Simulation summary

* AlNaH4 (P3_121, #152): DFT-PBE heat of formation -0.11 eV per atom; vs measured: AlNaH4 (I41/a): formation enthalpy = -27 kcal/mol (298 K, crystalline)
* VNa2F4 (Cmmm, #65): DFT (r2SCAN) heat of formation -2.98 eV per atom
* CrLiTe2 (Pnnm, #58): DFT (r2SCAN) heat of formation -0.66 eV per atom
* RhLi2F7 (C2/c, #15): DFT (r2SCAN) heat of formation -2.22 eV per atom
* Pb2K2Ge2O9 (Cmcm, #63): DFT (r2SCAN) heat of formation -1.51 eV per atom
* TiFe2CoO6 (R3, #146): r2SCAN+U heat of formation -2.07 eV per atom
* CrMnBr4 (P2_12_12, #18): r2SCAN+U+rVV10 heat of formation -1.07 eV per atom
* BaLaCo2O6 (P4/nmm): DFT (r2SCAN) heat of formation -2.25 eV per atom
* Sr2CrTcO6 (I4/m): r2SCAN+U heat of formation -2.63 eV per atom
* PbHgF3 (Cmce): DFT (r2SCAN) heat of formation -2.04 eV per atom
* AlMg2NaS4 (I-42m, #121): DFT (r2SCAN) heat of formation -1.52 eV per atom
* RbPO3 (P2_1/c, #14): DFT (r2SCAN) heat of formation -2.45 eV per atom; vs measured: formation enthalpy = -2.565 eV/atom (298.15 K, National Bureau of Standards evaluation of decomposition pressures)
* Ir2Cr5Si (Pmm2, #25): DFT-PBE heat of formation -0.16 eV per atom
* Ba3P4O13 (P1): DFT (r2SCAN) heat of formation -2.86 eV per atom
* Ta2MgS4 (C2/m, #12): DFT (r2SCAN) heat of formation -1.31 eV per atom
* RhMn2S4 (Imma, #74): r2SCAN+rVV10 heat of formation -0.86 eV per atom